Simulation summary

| Formula | Symmetry | System | Theory | Remark | Result | experiment |
|---|---|---|---|---|---|---|
| HgZn4S3Se2 | Cm | -2% biaxial strain in the (0001) plane | WC | - | mean atomic volume 21.4 Å³/atom | - |
| monoclinic AgH2O2P | C2/m | - | PBE+D3(BJ) | - | direction-averaged hole mass mh (harmonic mean) 1.226 mₑ | - |
| PbTe | Fm-3m | at 4 GPa | GFN1-xTB (tight binding) | - | bulk modulus B 113 GPa | PbTe (rock salt, Fm-3m) at ambient pressure: bulk modulus = 45.6 GPa (0 K, ultrasonic wave velocity in single crystal) |
| hexagonal AuGaSeTe | P-6m2 | - | PBE+D3(BJ) | - | formation energy from the elements -0.04 eV atom⁻¹ | - |
| rutile SnO2 | P42/mnm | -1% biaxial strain in the (001) plane | SevenNet-l3i5 (machine-learned potential) | without LO-TO splitting | ω_max(Γ) 740 cm^-1 | unstrained SnO2 (rutile, P42/mnm): highest zone-centre phonon = 779.2 cm⁻¹ (powder, Raman) |
| cubic potassium hexachlorostannate(IV) (K2SnCl6) | Fm-3m | +1.2% strain applied along the [110] axis | LDA | - | mass per unit volume 3.038 g/cm3; avg. NN distance rNN 2.634 Å; smallest first-neighbour distance of chlorine 2.412 Å; largest Cl–ligand distance in the first coordination shell 2.418 Å; average Poisson strain -0.342 % | unstrained K2SnCl6 (cubic, Fm-3m): density = 2.71 g/cm³ |
| GeSi2O6 | C222 | at 6 GPa | PBEsol | - | computed electronic band gap 4.80 eV | - |
| HfTi3O8 | P2 | -1% uniaxial strain along [001] | PBEsol | - | largest O–ligand distance in the first coordination shell 2.162 Å; average Poisson strain 0.323 % | - |
| tetragonal tellurium (Te) | P4/mmm | - | PBE+D3(BJ) | - | mean density of states in a window of roughly ±0.4 eV centred on EF 0.586 states/eV per atom; total energy with respect to the P3121 structure 23.71 meV atom⁻¹ | - |
| trigonal S3Se5W4 | P3m1 | +2% (0001) biaxial strain | HSE06@PBE | - | computed electronic band gap 1.08 eV | - |
| α-germanium(IV) nitride | - | - | PBEsol | - | frequency of the lowest Γ-point optical mode (negative values denote imaginary frequencies) 111.4 cm^-1 | - |
| BaTiO3 | Pm-3m | on the lattice of PbTiO3 | r2SCAN | - | ν_VRH 0.246; longitudinal acoustic velocity (polycrystalline average) 8.066 km/s; transverse acoustic velocity vT in polycrystalline form 4.679 km/s; Debye temperature derived from elastic moduli 673.0 K | unstrained BaTiO3 (P4mm): Poisson's ratio = 0.3 (ceramic, approximate value), longitudinal speed of sound = 5.65 km/s (293 K, sample density 5.5 g/cm3), transverse speed of sound = 3.16 km/s (298 K, poled ceramic, constant D (piezoelectrically stiffened)) |